We ran DFT-PBEsol on iron substituting for aluminum (next to 9 Al and 4 Rh) in Rh-Cu-Al compound RhCuAl6 (#123) (substitution level 1/24) and found that its near-E_F spin polarization is -6.24 %, its M_tot per cell is 1.956 Bohr magnetons and its max. atomic spin moment m_s is 1.980 Bohr magnetons.
We ran SCAN on the neutral oxygen vacancy (next to 2 Nb and 1 Ta) in TaNbO5 (tantalum niobium oxide) (#6) (28-atom supercell, elemental reference states) (remark: doubtful: it includes the strain energy of another functional's geometry) and found that its formation energy E_f is 5.84 eV.
When a (100) slab of D022 TaAl3 (thickness t = 5.8 Å) is calculated with RPBE, the average DOS within approximately ±0.2 eV of the Fermi level is 0.572 states/eV per atom.
When Sc3CoC4 (scandium cobalt carbide) (#71) is calculated with SevenNet-0 (machine-learned potential), the volume is 11.2 Å³ per atom. Experimentally, it has a volume of 11.11 Å³/atom (293 K, diffraction).
When Mg substituting for Ga (site 3 of 4) in Ag4Ga4S6TeSe (P1) (12.5% Mg) is calculated with DFT-PBE (remark: doubtful: the moment doesn't fit the electron count, so bands are partly filled on this k-mesh), the calculated largest gap near E_F is 0.771 eV and the calculated HOMO-LUMO gap is 0.000 eV.
We ran DFT-PBE on Al (Fm-3m) and found that its volume is 16.4 Å³ per atom. When it is measured, the volume is 16.41 Å³/atom (diffraction).
We ran r2SCAN+D3(BJ) on Ga12SbTe8Se3 (P31m) (middle pair) and found that its unit-cell edge length a is 6.963 Å, its lattice parameter c is 32.88 Å and its shortest Sb–Sb distance is 4.942 Å.
We ran DFT-r2SCAN on ordered Ta0.5Nb1.5O5 (#6) and found that its volume is 17.2 Å³ per atom.
When scandium substituting for titanium in TiSi3C4 (#115) (substitution level 1/4) is calculated with DFT-PBEsol, the calculated largest gap near E_F is 0.784 eV and the calculated HOMO-LUMO gap is 0.000 eV.
When a (001) slab of WGe2 (tungsten germanide) (#139) (thickness t = 12.4 Å) is calculated with DFT-PBE, the surface energy is 1.50 J m-2.
We ran PW91 on a (001) film of WSi2 (about 12 Å thick, with As for the outermost Si) and found that its work function φ is 5.00 eV.
We ran DFT (LDA) on the (010) surface of GaAl2P2As (Imm2) (7.8 Å film) (remark: doubtful: it includes the strain energy of another functional's geometry) and found that its surface energy is 0.98 J m-2.
When a (100) slab of Ga-Bi compound GaBi (#129) (thickness t = 4.7 Å) is calculated with MS2, the average DOS within approximately ±0.2 eV of the Fermi level is 0.294 states/eV per atom.
We ran vdW-DF-cx on a (11-20) slab of Ga2AlAsSb2 (#156) (thickness t = 4.3 Å) and found that its ionization potential (IP) is 5.16 eV.
We ran SCAN on AlBP2 (Pmc21) and found that its directionally averaged hole effective mass (harmonic mean) is 0.400 m0.
When a neutral Ga-on-S antisite in In3GaSe3S (P3m1) (32-atom cell, from the pure elements) is calculated with PBE+D3(BJ), the formation energy E_f is 2.45 eV.